{"formula": "orthorhombic Cu-In compound CuIn₄", "sg": "Ccce", "xc": "DFT (PBEsol)", "remark": "doubtful", "electronic density of states near the Fermi level (within about 0.2 eV) [states/eV per atom]": 0.358}
{"formula": "monoclinic Hf₂SSeTe₂", "sg": "Pm", "case": "two-dimensional crystal, layer number N = 1", "xc": "PBE+D3(BJ)", "electronic density of states near the Fermi level (within about 0.2 eV) [states/eV per atom]": 0.185}
{"formula": "B2 CuZn", "case": "(110) slab, 6.3 Å slab", "xc": "DFT (PBE)", "remark": "doubtful", "electronic density of states near the Fermi level (within about 0.2 eV) [states/eV per atom]": 0.304}
{"formula": "MnP-type NiSi", "case": "(001) slab, 11.1 Å slab", "xc": "DFT (PBE)", "electronic density of states near the Fermi level (within about 0.2 eV) [states/eV per atom]": 0.410}
{"formula": "hexagonal Al-Zr compound AlZr", "sg": "P6̄m2", "case": "(112̄0) slab, 6.1 Å slab", "xc": "r2SCAN meta-GGA", "electronic density of states near the Fermi level (within about 0.2 eV) [states/eV per atom]": 0.565}
{"formula": "trigonal palladium telluride (PdTe₂)", "sg": "P3̄m1", "case": "(101̄0) slab, 14.0 Å slab", "xc": "DFT (PBEsol)", "electronic density of states near the Fermi level (within about 0.2 eV) [states/eV per atom]": 0.373}
{"formula": "tetragonal Ni-Cu compound Ni₂Cu", "sg": "I4/mmm", "case": "(100) slab, 6.2 Å slab", "xc": "DFT (PBE)", "electronic density of states near the Fermi level (within about 0.2 eV) [states/eV per atom]": 1.378, "near-EF spin polarization [%]": -69.95, "largest local spin magnetic moment μ_spin [μB]": 0.646}
{"formula": "monoclinic titanium vanadium telluride (TiVTe₄)", "sg": "P2/m", "case": "two-dimensional crystal, layer number N = 1", "xc": "DFT-LDA", "electronic density of states near the Fermi level (within about 0.2 eV) [states/eV per atom]": 0.667, "near-EF spin polarization [%]": 31.57, "largest local spin magnetic moment μ_spin [μB]": 0.934}
{"formula": "orthorhombic Fe-Co-Ni compound Fe₅CoNi₂", "sg": "Cmm2", "xc": "vdW-DF-cx", "electronic density of states near the Fermi level (within about 0.2 eV) [states/eV per atom]": 1.045, "near-EF spin polarization [%]": -17.53, "largest local spin magnetic moment μ_spin [μB]": 2.567}
{"formula": "orthorhombic titanium tantalum carbide (TiTaC)", "sg": "Imma", "case": "(110) slab, 8.7 Å slab", "xc": "DFT (PBEsol)", "electronic density of states near the Fermi level (within about 0.2 eV) [states/eV per atom]": 0.642}
{"formula": "hexagonal Mn-Sn compound Mn₃Sn", "sg": "P6₃/mmc", "case": "(0001) slab, 8.5 Å slab", "xc": "vdW-DF-C09", "electronic density of states near the Fermi level (within about 0.2 eV) [states/eV per atom]": 1.211, "near-EF spin polarization [%]": -0.06, "largest local spin magnetic moment μ_spin [μB]": 2.795}
{"formula": "orthorhombic W-Mo compound WMo₃", "sg": "Cmmm", "case": "(010) slab, 4.4 Å slab", "xc": "DFT-LDA", "remark": "doubtful", "electronic density of states near the Fermi level (within about 0.2 eV) [states/eV per atom]": 1.071}
{"formula": "K", "sg": "Im-3m", "case": "(111) surface, 10.6 Å film", "xc": "DFT (PBE)", "electronic density of states near the Fermi level (within about 0.2 eV) [states/eV per atom]": 0.985}
{"formula": "cubic Ta-W-Mo compound TaWMo₂", "sg": "Fm3̄m", "case": "(110) slab, 4.5 Å slab", "xc": "optB88-vdW", "remark": "doubtful", "electronic density of states near the Fermi level (within about 0.2 eV) [states/eV per atom]": 0.924}
{"formula": "Ba-Sn compound BaSn₅", "case": "thin (112̄0)-oriented layer, thickness ≈ 8 Å", "xc": "r2SCAN meta-GGA", "remark": "doubtful", "electronic density of states near the Fermi level (within about 0.2 eV) [states/eV per atom]": 0.641}
{"formula": "trigonal NbSSe", "sg": "P3m1", "case": "two-dimensional crystal, layer number N = 1", "xc": "PBE+D3(BJ)", "electronic density of states near the Fermi level (within about 0.2 eV) [states/eV per atom]": 0.678}
{"formula": "CrB-type CaSi", "sg": "Cmcm", "case": "(001) surface, 3.9 Å film", "xc": "r2SCAN meta-GGA", "electronic density of states near the Fermi level (within about 0.2 eV) [states/eV per atom]": 1.146}
{"formula": "monoclinic TaPtAs₂Br₂", "sg": "Pm", "case": "two-dimensional crystal, 2 monolayers", "xc": "DFT-LDA", "electronic density of states near the Fermi level (within about 0.2 eV) [states/eV per atom]": 0.510}
{"formula": "orthorhombic zirconium titanium niobium nitride (Zr₂Ti₂NbN₅)", "sg": "Immm", "case": "(010) slab, 6.6 Å slab", "xc": "r2SCAN meta-GGA", "electronic density of states near the Fermi level (within about 0.2 eV) [states/eV per atom]": 0.349}
{"formula": "RuNiAl3", "sg": "I4mm", "case": "(100) surface, 6.1 Å film", "xc": "DFT (PBE)", "electronic density of states near the Fermi level (within about 0.2 eV) [states/eV per atom]": 0.495}
{"formula": "orthorhombic manganese ruthenium germanide (Mn₂RuGe)", "sg": "Ama2", "case": "(100) slab, 6.1 Å slab", "xc": "DFT (PBEsol)", "electronic density of states near the Fermi level (within about 0.2 eV) [states/eV per atom]": 1.019, "near-EF spin polarization [%]": 20.25, "largest local spin magnetic moment μ_spin [μB]": 3.039}
{"formula": "nisbite (NiSb₂)", "xc": "DFT (PBEsol)", "electronic density of states near the Fermi level (within about 0.2 eV) [states/eV per atom]": 0.412}
{"formula": "orthorhombic CoNiGeSi", "sg": "Pmm2", "case": "(110) slab, 4.4 Å slab", "xc": "DFT (PBEsol)", "electronic density of states near the Fermi level (within about 0.2 eV) [states/eV per atom]": 0.986}
{"formula": "Co-Pt compound CoPt", "case": "thin (001)-oriented layer, approximately 9 Å thick, {311} in cubic notation, with iridium replacing the outermost platinum", "xc": "r2SCAN meta-GGA", "electronic density of states near the Fermi level (within about 0.2 eV) [states/eV per atom]": 0.922, "near-EF spin polarization [%]": -50.86, "largest local spin magnetic moment μ_spin [μB]": 2.146}
{"formula": "orthorhombic OsB₂", "case": "(100) slab, 5.7 Å slab", "xc": "MS2", "electronic density of states near the Fermi level (within about 0.2 eV) [states/eV per atom]": 0.339}
{"formula": "hcp Ni", "sg": "P6₃/mmc", "case": "(0001) slab, 16.3 Å slab", "xc": "WC", "electronic density of states near the Fermi level (within about 0.2 eV) [states/eV per atom]": 2.074, "near-EF spin polarization [%]": -83.05, "largest local spin magnetic moment μ_spin [μB]": 0.711}
{"formula": "orthorhombic platinum germanide (PtGe₂)", "sg": "Pnnm", "xc": "DFT-LDA", "electronic density of states near the Fermi level (within about 0.2 eV) [states/eV per atom]": 0.373}
{"formula": "monoclinic Ta-Nb-Al compound Ta₂NbAl₉", "sg": "C2/m", "case": "(100) slab, 6.8 Å slab", "xc": "DFT-LDA", "electronic density of states near the Fermi level (within about 0.2 eV) [states/eV per atom]": 0.484}
{"formula": "monoclinic Hf-Au-Cu compound Hf₄AuCu", "sg": "C2/m", "case": "(100) slab, 22.9 Å slab", "xc": "DFT (PBE)", "electronic density of states near the Fermi level (within about 0.2 eV) [states/eV per atom]": 1.031}
{"formula": "InAlNSb", "sg": "P3m1", "xc": "WC", "electronic density of states near the Fermi level (within about 0.2 eV) [states/eV per atom]": 0.230}
{"formula": "tetragonal lanthanum manganese silicide (LaMn₂Si₂)", "sg": "I4/mmm", "experimental value": "ordered moment 2.4 μB (for Mn, 2 K, neutron diffraction)", "xc": "DFT (PBE)", "electronic density of states near the Fermi level (within about 0.2 eV) [states/eV per atom]": 0.610, "near-EF spin polarization [%]": -12.48, "largest local spin magnetic moment μ_spin [μB]": 1.885}
{"formula": "Ta2NbC3", "sg": "Immm", "xc": "DFT (PBE)", "electronic density of states near the Fermi level (within about 0.2 eV) [states/eV per atom]": 0.308}